DFT results

1. YCuSe2 in R-3m: GGA-PBEsol (remark: without LO-TO splitting) highest optical phonon frequency at Γ 326 cm-1
2. In2Ga3As4Sb in R3m, under biaxial strain of +2% in the (0001) plane, other dimensions fixed: r2SCAN meta-GGA (remark: without LO-TO splitting) highest optical phonon frequency at Γ 246 cm-1
3. wurtzite InN in P63mc, -0.8% [11-20] uniaxial strain: GGA-PBEsol (remark: without LO-TO splitting) highest optical phonon frequency at Γ 564 cm-1 [experimental value: InN (F-43m): highest zone-centre phonon 457 cm⁻¹ (film, Raman scattering)]
4. SiS2 in Pna21: GGA-PBEsol (remark: without LO-TO splitting) highest optical phonon frequency at Γ 562 cm-1 [experimental value: SiS2 (bulk chain structure of edge-sharing tetrahedra, Ibam): highest zone-centre phonon 630 cm⁻¹ (Raman)]
5. Hg2InAlI4 in P1, +1.5% biaxial strain in the (001) plane: r2SCAN meta-GGA (remark: without LO-TO splitting) highest optical phonon frequency at Γ 333 cm-1
6. WNi3 in Pm-3n: GGA-PBEsol (remark: without LO-TO splitting) highest optical phonon frequency at Γ 421 cm-1
7. Pt7Ni in Fm-3m: PET-OMat-S (machine-learned potential) (remark: without LO-TO splitting) highest optical phonon frequency at Γ 196 cm-1
8. CuCdGaS3 in Cm, +3% biaxial strain parallel to (001): r2SCAN meta-GGA (remark: without LO-TO splitting) highest optical phonon frequency at Γ 366 cm-1
9. MnCo3 in Pm-3m: GGA-PBEsol (remark: without LO-TO splitting) highest optical phonon frequency at Γ 286 cm-1
10. Na2In2OSe3 in C2: HISS (remark: without LO-TO splitting) highest optical phonon frequency at Γ 564 cm-1
11. Rh2AgIn in P4/mmm: r2SCAN meta-GGA (remark: without LO-TO splitting) highest optical phonon frequency at Γ 197 cm-1
12. IBrCl2 in P-1, under 2 GPa: rVV10 (remark: without LO-TO splitting) highest optical phonon frequency at Γ 287 cm-1
13. BeZn2STe2 in P63mc, -3% biaxial strain in the (11-20) plane: PET-OMAD-S (machine-learned potential) (remark: without LO-TO splitting) highest optical phonon frequency at Γ 596 cm-1
14. Hg2SeTe in P3m1, constrained to the Cd2SeTe lattice: GGA-PBEsol (remark: without LO-TO splitting) highest optical phonon frequency at Γ 172 cm-1
15. SrCr2C2 in I4/mmm, -0.5% biaxial strain parallel to (001): HSE06 hybrid DFT (remark: without LO-TO splitting) highest optical phonon frequency at Γ 583 cm-1
16. CS2 in C2/c: HSE06+D3(BJ) (remark: without LO-TO splitting) highest optical phonon frequency at Γ 1544 cm-1 [experimental value: CS2 (Cmce): highest zone-centre phonon 1530 cm⁻¹ (ATR infrared)]
17. PtNi7 in Fm-3m: GGA-PBEsol (remark: without LO-TO splitting) highest optical phonon frequency at Γ 309 cm-1
18. SrMgIn2Al in I-4m2: PET-OMAD-S (machine-learned potential) (remark: without LO-TO splitting) highest optical phonon frequency at Γ 231 cm-1
19. InAlS2 in C2/c: GGA-PBEsol (remark: without LO-TO splitting) highest optical phonon frequency at Γ 493 cm-1
20. InAlSe2Te in Cm: rVV10 (remark: without LO-TO splitting) highest optical phonon frequency at Γ 296 cm-1
21. KBeAs in P-6m2: HSEsol (remark: without LO-TO splitting) highest optical phonon frequency at Γ 565 cm-1
22. AgAlS2 in P3m1, +1% biaxial strain parallel to (10-10): r2SCAN meta-GGA (remark: without LO-TO splitting) highest optical phonon frequency at Γ 440 cm-1
23. D022 MoNi3 in I4/mmm: r2SCAN meta-GGA (remark: without LO-TO splitting) highest optical phonon frequency at Γ 262 cm-1
24. HfCo3Al2 in P4/mmm: r2SCAN meta-GGA (remark: without LO-TO splitting) highest optical phonon frequency at Γ 393 cm-1
25. Ca3Sn2PbTe6 in C2/m, +1% biaxial strain in the (001) plane, other dimensions held: GGA-PBEsol (remark: without LO-TO splitting) highest optical phonon frequency at Γ 161 cm-1
26. BaAuIn3 in I4mm, +2% biaxial strain parallel to (110): GGA-PBEsol (remark: without LO-TO splitting) highest optical phonon frequency at Γ 144 cm-1
27. PbCdSn2Se4 in C2/m, -1.5% biaxial strain parallel to (010): HSE06 hybrid DFT (remark: without LO-TO splitting) highest optical phonon frequency at Γ 158 cm-1
28. Ac3H3I2ClBr3 in Cm: PET-OMat-S+D3(BJ) (machine-learned potential) (remark: without LO-TO splitting) highest optical phonon frequency at Γ 1078 cm-1
29. LuSi in Cmcm: MACE-MPA-0 (machine-learned potential) (remark: without LO-TO splitting) highest optical phonon frequency at Γ 293 cm-1
30. MgHg4STe4 in Imm2: MACE-MPA-0 (machine-learned potential) (remark: without LO-TO splitting) highest optical phonon frequency at Γ 254 cm-1
31. wurtzite CdS in P63mc: r2SCAN meta-GGA (remark: without LO-TO splitting) highest optical phonon frequency at Γ 295 cm-1 [experimental value: CdS (F-43m): highest zone-centre phonon 246 cm⁻¹ (film, 4.1 nm, 100 K, in situ resonant Raman)]
32. CsMgAuSe2 in P2/c: GGA-PBEsol (remark: doubtful: it relaxed to a cell whose proportions differ from the given one's by over 8%; without LO-TO splitting) highest optical phonon frequency at Γ 327 cm-1